How well do first-principles methods describe double perovskite Ba2LuIrO6?

Lattice constant a
- calculated, DFT-r2SCAN: 8.285 Å
- measured: 8.284 Å (4 K, neutron powder diffraction)